Calculated properties

## GaN, ultrathin sheet
GGA-PBE results
CBM depth below vacuum: 3.13 eV

## Heusler MnPd2Ge (space group Fm-3m), +1.5% (001) biaxial strain
WC results
average DOS within approximately ±0.2 eV of the Fermi level: 0.519 states/eV per atom
average Fermi velocity: 5.388 10⁵ m/s
spin polarisation in the vicinity of the Fermi level: -11.81 %
largest local magnetic moment (spin contribution): 3.781 Bohr magnetons

## cubic BN, +1% (001) biaxial strain
PBE0 results
calculated minimum direct energy gap: 10.99 eV
observed: BN (hexagonal (layered), P63/mmc): smallest direct gap = 6.42 eV (film, 300 K, photocurrent excitation spectroscopy)

## GdBN2 (space group R-3c)
PBE+U results
E_f: -1.57 eV per atom

## Tl3AsS3 (space group R3m), -2% (11-20) biaxial strain
DFT-LDA results
calculated minimum direct energy gap: 0.734 eV

## GeSiCSn (space group P3m1), +0.8% (0001) biaxial strain
PET-MAD-S 1.6 (machine-learned potential) results
strain energy Es: 1.593 meV per atom
average in-plane normal stress (+ tensile, − compressive): 1.719 GPa

## HfWCN (space group P3m1)
GGA-PBEsol results
E_f: -0.74 eV per atom

## MnGa4 (space group Im-3m)
r2SCAN meta-GGA results
average DOS within approximately ±0.4 eV of the Fermi level: 0.228 states/eV per atom
largest local magnetic moment (spin contribution): 1.876 Bohr magnetons
observed: ordered moment = 0.8 μB (for Mn, at 1.5 K, by neutron powder diffraction, on a polycrystal)

## ordered Mg0.5Zn0.5O (space group P3m1), +1% (0001) biaxial strain
DFT-LDA results
me*: 0.28 m_0

## SnSi7 (space group Amm2), +2% biaxial strain in the (001) plane
PBEsol0 results
calculated minimum direct energy gap: 1.528 eV

## CdI2-type TiTe2, -1.6% (0001) biaxial strain
DFT-LDA results
calculated energy gap: 0.00 eV
observed: unstrained TiTe2 (P-3m1): band gap = 0 eV (metallic, no gap)

## W2PtS4Se2 (space group Cm)
GGA-PBE results
remark: doubtful: it includes the strain energy of another functional's geometry
E_f: -0.44 eV per atom

## PbSnSSe (space group P4/mmm)
r2SCAN meta-GGA results
average volume per atom: 27.0 Å³/atom

## Lu2CdS4 (space group Fd-3m), +1.6% (001) biaxial strain
GGA-PBE results
strain energy Es: 2.726 meV per atom
average in-plane normal stress (+ tensile, − compressive): 1.194 GPa

## ordered Sn0.5Si0.5HfO4 (space group P2)
DFT-LDA results
me*: 1.55 m_0

## beta-SiC
PBE0@PBE results
calculated energy gap: 2.89 eV
observed: band gap = 2.2 eV (3C, bulk)

## MoCrB8 (space group C2/m)
GGA-PBEsol results
remark: doubtful: it includes the strain energy of another functional's geometry
E_f: -0.31 eV per atom

## ordered Sn0.5Ge0.5O (space group Cm)
r2SCAN meta-GGA results
me*: 0.35 m_0

## W2MoO9 (space group P-3m1)
GGA-PBE results
remark: doubtful
hole effective mass (harmonic mean over directions): 1.728 m_0

## CsCdSb (space group P4/nmm)
GGA-PBEsol results
bulk modulus B: 19 GPa

## NiTe, sheet, +2.4% biaxial strain in its plane
GGA-PBE results
electron work function: 4.42 eV

## ordered CsSnCl1.5Br1.5 (space group P4mm), +1.6% uniaxial strain parallel to [100]
HSE06@PBE results
calculated energy gap: 1.10 eV
observed: unstrained CsSnCl1.5Br1.5 (alloy, Pm-3m): band gap = 2.26 eV (diffuse reflectance)

## Ta (space group Im-3m), +2% biaxial strain in the (001) plane, other dimensions held
GGA-PBE results
average DOS within approximately ±0.2 eV of the Fermi level: 1.414 states/eV per atom
average Fermi velocity: 5.586 10⁵ m/s
strain energy Es: 18.51 meV per atom
average in-plane normal stress (+ tensile, − compressive): 7.730 GPa

## orthorhombic SiSe2, +1.5% (001) biaxial strain
r2SCAN+rVV10 results
me*: 0.71 m_0

## Mg2CeLa (space group Fm-3m), -1% (001) biaxial strain
PET-OMat-S (machine-learned potential) results
average volume per atom: 29.7 Å³/atom

## MgNi2In (space group Fm-3m), on the lattice of MgAg2In
GGA-PBEsol results
D(EF): 0.788 states/eV per atom
average Fermi velocity: 4.898 10⁵ m/s

## LaPb2TaO6 (space group P4/mmm)
SevenNet-0 (machine-learned potential) results
remark: without LO-TO splitting
highest-frequency Γ mode without LO–TO splitting: 788 cm-1

## BaPbHfZrO6 (space group Pmmm)
rSCAN results
remark: doubtful
me*: 0.67 m_0

## sarcopside-type Ni3P2O8 (space group P21/c), +2% uniaxial strain along [010]
LAK results
largest local magnetic moment (spin contribution): 1.741 Bohr magnetons

## Zn7S4Se3 (space group R3m), +1.5% (0001) biaxial strain
PET-OMat-S (machine-learned potential) results
average volume per atom: 22.1 Å³/atom

## TiNbNO3 (space group P2_1)
GGA-PBEsol results
average volume per atom: 10.1 Å³/atom

## Ga6P2As3Sb (space group Cm)
GGA-PBEsol results
average volume per atom: 22.6 Å³/atom